Computed values

crystal, space group, experiment, method, heat of formation [eV/atom]
K2SnS3, Pnma, -, r²SCAN, -1.07
potassium tin telluride K2SnTe5, I4/mcm, -, HSEsol, -0.60
lithium iron(III) oxide, P-4m2, "LiFeO2 (alloy, Fm-3m): formation enthalpy = -1.945 eV/atom (solution calorimetry)", r2SCAN+U, -1.92
Na2Ni2O4I, C2/m, -, r²SCAN, -1.26